crystal & space group & theory & volume [Å³/atom] & experiment \\
\hline
BiPtTe & P2$_1$/m & r²SCAN+rVV10 & 25.9 & - \\
Bi$_3$S$_4$ & R$\bar{3}$m & r²SCAN+rVV10 & 26.2 & - \\
Ca$_4$Pd$_2$Zn$_3$ & C2/m & r2SCAN & 23.8 & - \\
C$_{32}$H$_{34}$N$_2$O$_2$S$_2$ & P$\bar{1}$ & r²SCAN+rVV10 & 8.8 & volume = 9.44 Å³/atom (173 K, diffraction) \\